Sr2Fe2P3O12F2 [P-1] / r²SCAN+U / energy above hull: 35 meV/atom / density: 3.75 g/cm³
magnesium cadmium sulfide MgCd4S5 [R3m] / r²SCAN+rVV10 / distance to the next valence band: 0.00 eV
Au2MnIn intermetallic [Fm-3m] / r²SCAN / reflectance (450 nm): 59 % / reflectance (550 nm): 61 % / reflectance (633 nm): 66 % / reflectance (650 nm): 67 %
La12YSn3 [P4/mmm] / r²SCAN / volume: 33.3 Å³ per atom
La3Ru3Zn8 [Immm] / r²SCAN / plasma frequency: 3.24 eV / rms Fermi velocity: 3.93 ×10⁵ m/s / resistivity times mean free path: 19.7 ×10⁻¹⁶ Ω m² / lowest plasma frequency: 2.49 eV / highest plasma frequency: 4.16 eV / resistivity times mean free path along best axis: 12.8 ×10⁻¹⁶ Ω m²
Mg2Pd9Pt intermetallic [P4/mmm] / r²SCAN / computed band gap with spin-orbit coupling: 0.00 eV
palladium gallium sulfide Pd8Ga2S [C2/m] / r²SCAN / nearest neighbours (Pd–S): 2.38 Å / nearest neighbours (Pd–Ga): 2.45 Å
NH4CuCl3 [P-4m2] / r²SCAN+U / electrons per atom (filled shells, Cl 3p): 5.6 / band centre from the Fermi level (filled shells, Cl 3p): -2.19 eV
lanthanum cobalt nitride LaCoN3 [P-1] / HSE / computed band gap: 0.93 eV
potassium copper selenide KCuSe [Cmcm] / r²SCAN+rVV10 / quadrupole coupling size (Cu): 43.3 MHz / highest NQR line (Cu): 21.7 MHz / field gradient Vzz (Se): -12.4 ×10²¹ V/m² / field gradient's asymmetry (Se): 0.82
Ti2Zn intermetallic [Cmcm] / r²SCAN / states at the Fermi level per eV per atom of its element (Ti 3d): 0.94 / states at the Fermi level per eV per atom of its element (Zn 3d): 0.018
alpha-ZnP2 [P43212] / HSE / computed least direct gap: 2.27 eV / computed band gap with spin-orbit coupling: 2.15 eV [lab value: smallest direct gap 2.46 eV (at an unstated temperature), band gap 2.1 eV (single crystal, indirect gap)]
Ta5Nb2V intermetallic [Pbam] / r²SCAN / sizes of spin moments (with spin-orbit coupling, V): 1.60 μB
PrGdZn2As2O2 [P4mm] / r²SCAN / formation energy: -1.99 eV per atom
lanthanum copper bromide La7CuBr12 [R-3] / r²SCAN+rVV10 / states at the Fermi level per eV per atom of its element (La 5d): 0.91 / states at the Fermi level per eV per atom of its element (La 4f): 0.083 / states at the Fermi level per eV per atom of its element (Cu 3d): 0.25 / states at the Fermi level per eV per atom of its element (Br 4p): 0.032
Y3Pd2Ga3Ge [P-62m] / r²SCAN / wavelength (dip in reflectance): 450 nm / reflectance (dip in reflectance): 47 %